First-principles data

## NbMoTi2O8 (C222), -1.5% biaxial strain in the (001) plane
DFT (r2SCAN) results
lattice constant a: 5.411 Å
lattice constant b: 9.645 Å
lattice constant c: 5.597 Å
density: 4.691 g/cm³
mean distance to the nearest neighbour: 1.966 Å
shortest distance from Nb to its first shell of neighbours: 1.951 Å

## Cd2OSe (I-42d, tetragonal)
hybrid DFT (HSE06) results
lattice constant a: 5.643 Å
lattice constant c: 10.95 Å
density: 6.090 g/cm³
mean distance to the nearest neighbour: 2.331 Å
shortest distance from O to its first shell of neighbours: 2.224 Å
longest distance from O to its first shell of neighbours: 2.224 Å

## Ag9Cu (C2/m, monoclinic), at 4 GPa
DFT (r2SCAN) results
lattice constant a: 20.04 Å
lattice constant b: 2.836 Å
lattice constant c: 5.765 Å
density: 10.60 g/cm³
mean distance to the nearest neighbour: 2.786 Å
shortest distance from Cu to its first shell of neighbours: 2.742 Å

## Ti2NbMn3 (P4/mmm, tetragonal), uniaxially strained by -0.75% along [001]
DFT (r2SCAN) results
lattice constant a: 3.004 Å
lattice constant c: 8.895 Å
density: 7.313 g/cm³
mean distance to the nearest neighbour: 2.585 Å
shortest distance from Nb to its first shell of neighbours: 2.598 Å
longest distance from Nb to its first shell of neighbours: 2.598 Å

## K2SnAs2 (Ibam, orthorhombic), uniaxially strained by -0.8% along [010]
hybrid DFT (HSE06) results
lattice constant a: 7.348 Å
lattice constant b: 13.37 Å
lattice constant c: 6.948 Å
density: 3.374 g/cm³
mean distance to the nearest neighbour: 2.922 Å
shortest distance from K to its first shell of neighbours: 3.361 Å

## CoPtNi6Si8 (Pm, monoclinic), biaxially strained by -1% in the (001) plane
DFT (r2SCAN) results
lattice constant a: 5.617 Å
lattice constant b: 3.333 Å
lattice constant c: 10.38 Å
density: 7.102 g/cm³
mean distance to the nearest neighbour: 2.270 Å
shortest distance from Ni to its first shell of neighbours: 2.247 Å

## Sc4Au3Cu (P4/mmm, tetragonal), biaxially strained by +1.5% in the (001) plane
DFT (r2SCAN) results
lattice constant a: 3.400 Å
lattice constant c: 13.22 Å
density: 9.062 g/cm³
mean distance to the nearest neighbour: 2.908 Å
shortest distance from Cu to its first shell of neighbours: 2.864 Å
longest distance from Cu to its first shell of neighbours: 2.864 Å

## SrCa2NP (P4/mmm, tetragonal)
DFT (r2SCAN) results
lattice constant a: 4.737 Å
lattice constant c: 5.038 Å
density: 3.125 g/cm³
mean distance to the nearest neighbour: 2.595 Å

## L12 MnPt3 (Pm-3m, cubic)
DFT (r2SCAN) results
lattice constant a: 3.912 Å
density: 17.75 g/cm³
mean distance to the nearest neighbour: 2.766 Å
measured: a = 3.897 Å (diffraction)

## ZrPo (P6_3/mmc, hexagonal), uniaxially strained by +1% along [1-100]
DFT (r2SCAN) results
lattice constant a: 3.860 Å
lattice constant c: 8.193 Å
density: 9.496 g/cm³
mean distance to the nearest neighbour: 3.020 Å
shortest distance from Zr to its first shell of neighbours: 3.020 Å
longest distance from Zr to its first shell of neighbours: 3.024 Å
measured: unstrained ZrPo (NiAs type, P63/mmc): a = 4.031, c = 6.907 Å (298 K)

## beta-Bi2O3
hybrid DFT (HSE06) results
lattice constant a: 7.889 Å
lattice constant c: 5.666 Å
density: 8.777 g/cm³
mean distance to the nearest neighbour: 2.101 Å
shortest distance from O to its first shell of neighbours: 2.096 Å
longest distance from O to its first shell of neighbours: 2.368 Å
measured: a = 7.743, c = 5.631 Å (β), density 9.17 g/cm³ (β, metastable phase)

## Zn4S2SeTe (P3m1, trigonal)
DFT (r2SCAN) results
lattice constant a: 3.985 Å
lattice constant c: 26.18 Å
density: 4.909 g/cm³
mean distance to the nearest neighbour: 2.394 Å
shortest distance from S to its first shell of neighbours: 2.320 Å
longest distance from S to its first shell of neighbours: 2.404 Å